Simulation summary

Calculations on praseodymium cobalt silicide (Pr2Co3Si5) [#72] with PBE (remark: 4f moments left out) yield a net magnetization of 0.05 μ_B/atom.

Calculations on thallium lutetium selenide (TlLuSe2) [#194] with HSE06 yield a calculated min. direct gap of 2.74 eV.

Calculations on PrMg3 intermetallic [#225] with r2SCAN+rVV10 yield a formation energy from the elements of -0.15 eV/atom. Experiment gives it a formation enthalpy of -46.7 kJ/mol.

With r2SCAN, we obtain for Lu2Co3Ir intermetallic [#194] a largest atomic magnetic moment of 1.63 μB, a saturation magnetization of 0.00 T, a Fermi-level spin polarization magnitude of 0.0 % and an energy of the lowest non-ferromagnetic order relative to the ferromagnetic state of -11 meV per magnetic atom.

With r2SCAN, we obtain for La2Ni8B2H [#35] a formation energy from the elements of -0.38 eV/atom.

Calculations on Br [#141] with r2SCAN+D3 yield a net magnetization of 0.00 μ_B/atom.

Calculations on lithium titanium oxide (Li5Ti3O8) [#22] with r2SCAN+U yield a calculated energy band gap of 0.92 eV.

Calculations on tellurite (TeO2) with r2SCAN+D4 yield a V/N of 15.4 Å³ per atom. As measured, it has a volume of 15.36 Å³/atom (diffraction).

Calculations on AgF [Pm-3m] with HSE06 yield a formation energy from the elements of -1.01 eV/atom. Experimentally, AgF (rock salt (B1), Fm-3m) has a formation enthalpy of -204.6 kJ/mol (298.15 K).

Calculations on vanadium oxide (V2O5) [#12] (element: Li) with r2SCAN+rVV10 yield an average binding energy of interstitial Li of 3.76 eV/atom, an average lithium insertion voltage of 3.76 V, a ΔV/V0 on Li insertion of 2.8 %, an inserted Li per f.u. of 0.5 and an energy above competing phases after full Li insertion of 25 meV atom⁻¹.

With r2SCAN+rVV10, we obtain for HfTi2O6 [P42/mnm] a formation energy from the elements of -3.50 eV/atom.

With r2SCAN, we obtain for GdBi2 intermetallic [#129] a ρ of 10.28 g/cm³, an atomization energy per atom of 3.45 eV/atom and a DOS at the Fermi level of 0.545 per eV per atom.

Calculations on La2PdIn8 intermetallic [#123] with r2SCAN yield a shear modulus of 31.2 GPa and an elastic modulus (E) of 80 GPa.

Calculations on Sr2MnUO6 [P21/c] with r2SCAN+U yield a ρ of 6.57 g/cm³. In the lab, it shows a density of 6.6 g/cm³ (distorted perovskite, from lattice constant, X-ray).

Calculations on LaIrIn5 intermetallic [#123] with r2SCAN yield a ρ of 8.87 g/cm³, a ΔE vs. competing phases of -37 meV atom⁻¹, an atomization energy per atom of 3.83 eV/atom and a DOS at the Fermi level of 0.33 per eV per atom.

Calculations on La2SbI2 [#164] with r2SCAN+rVV10 yield a net magnetization of 0.00 μ_B/atom.

With HSE06, we obtain for LaHfN2F [Imma] a calculated energy band gap of 2.43 eV.

With LAK, we obtain for magnesium beryllium phosphide (MgBeP2) [#5] a V/N of 15.7 Å³ per atom.

Calculations on RaIn2Po4 [#97] with r2SCAN yield a formation energy from the elements of -0.76 eV/atom.

With r2SCAN+rVV10, we obtain for Zr2AsTe2 [#164] a ρ of 6.40 g/cm³, a ΔE vs. competing phases of 6 meV atom⁻¹, an atomization energy per atom of 5.19 eV/atom and a DOS at the Fermi level of 0.33 per eV per atom.

With r2SCAN, we obtain for ScB2C [#65] a V/N of 9.4 Å³ per atom.

With PBE, we obtain for CsMnCl4 [R-3] a V/N of 32.5 Å³ per atom.

With r2SCAN+D3, we obtain for strontium gallium selenide (SrGa2Se4) [#82] a net magnetization of 0.00 μ_B/atom.

With r2SCAN+U+rVV10, we obtain for MoI3 [P63/mcm] a V/N of 37.5 Å³ per atom.